formula & space group & system & theory & volume [Å³ per atom] & experimental value \\
\hline
MgZn4S4Te & I-4m2 & - & r2SCAN & 21.8 & - \\
CrLi2RbO4 & I-42m & spins alternating (001) planes & r2SCAN & 13.2 & - \\
Cl & C2/m & - & HSE06+D3 & 32.7 & Cl (Cmce): volume 29.05 Å³/atom (diffraction) \\
Ru$_2$Al$_3$ & I4/mmm, tetragonal & (001) in-plane biaxial strain of -1% & PET-OMAD-S (machine-learned potential) & 13.3 & - \\